Calculated properties

Formula & Symmetry & System & Functional & Result & measured \\
\hline
BiAg2NaO4 & No. 13 & - & HSE06 & computed minimum vertical gap between the valence and conduction bands 1.19 eV & - \\
Ge (germanium) & No. 225 & - & r2SCAN & magnetic moment 0.0 μ_B/atom & - \\
GaPN2 & No. 9 & - & HSE06 & computed energy gap 2.8 eV & - \\
SnIn2MgAs4 & No. 121 & - & HSE06 with spin-orbit coupling & difference between the direct and fundamental band gaps (HSE06+SOC) 0.00 eV; HSE06 band gap reduction due to spin-orbit coupling 0.11 eV & - \\
NHF6 & R3m & start: r²SCAN & GW (G0W0 from r2SCAN) & computed energy gap 8.9 eV & - \\
Tl4Dy & No. 65 & - & r2SCAN & enthalpy of formation -0.2 eV/atom & - \\
NaH & F-43m & - & r2SCAN & V/N 18 Å3/atom & NaH (Fm-3m): volume 14.53 Å³/atom (diffraction) \\
Pd2MgK2 & No. 129 & - & PBEsol & computed energy gap 0.0 eV & - \\
PbBr2 & Fm-3m & - & optB86b-vdW & density ρ 6.18 g/cm^3; energy relative to the most stable decomposition products 46 meV/atom & PbBr2 (Pnma): density 6.66 g/cm³ \\
Mg2NaAs2H & No. 156 & - & PBE & V/N 21 Å3/atom & - \\
Li8B18O & No. 12 & - & r2SCAN & density ρ 1.85 g/cm^3; energy of cohesion 5.16 eV/atom & - \\
CsCdSb & P213 & - & HSE06 & computed minimum vertical gap between the valence and conduction bands 1.34 eV & - \\
Na2Sr2Ti4VSi2O20P & No. 1 & - & r2SCAN & shear modulus 45 GPa; modulus of elasticity 117 GPa & - \\
BiSb3O6 & No. 2 & - & r2SCAN & high-frequency dielectric constant 5.18 & - \\
PbBi2Si2O8 & R-3m & - & r2SCAN+rVV10 & density ρ 8.28 g/cm^3; energy relative to the most stable decomposition products 133 meV/atom; energy of cohesion 5.18 eV/atom & - \\
KMoO3 & Pm-3m & - & PBEsol & density ρ 5.10 g/cm^3; total density of states (TDOS) at EF 0.21 per eV per atom & - \\
Ac2BiTe & R-3m & - & r2SCAN & magnetic moment 0.0 μ_B/atom & - \\
AgNO3·H2O & No. 5 & - & r2SCAN+D4 & density ρ 3.53 g/cm^3; energy relative to the most stable decomposition products 25 meV/atom & - \\
Ag2SrSi2 & No. 139 & - & PBEsol, Reuss's bound at 300 K & PBEsol Reuss bulk modulus KR at 300 K 78 GPa & - \\
Sc2HgO4 & No. 227 & - & HSE06 & enthalpy of formation -2.7 eV/atom & - \\
OsCaB & No. 129 & - & PBEsol & magnetic moment 0.0 μ_B/atom & - \\
Be3Pd & No. 221 & - & r2SCAN & enthalpy of formation -0.3 eV/atom & - \\
ZnCl2O4 & No. 2 & - & r2SCAN & computed energy gap 2.2 eV & - \\
NaK3F4 & No. 221 & - & r2SCAN & V/N 18 Å3/atom & - \\